{"formula": "zircon-type LuVO4", "xc": "HSE06", "computed minimum direct energy gap [eV]": 4.569, "arithmetic mean of the Voigt and Reuss shear moduli [GPa]": 57.25, "VRH Young's modulus [GPa]": 151.9, "elastic modulus C11 [GPa]": 264.3, "elastic modulus C12 [GPa]": 51.14, "elastic modulus C13 [GPa]": 93.51, "experimental value": "band gap = 3.87 eV (luminescence excitation spectra)"}
{"formula": "zinc aluminum zirconium nitride ZnAl2ZrN4", "sg": "Pm, no. 6", "xc": "rev-vdW-DF2", "computed minimum direct energy gap [eV]": 2.529}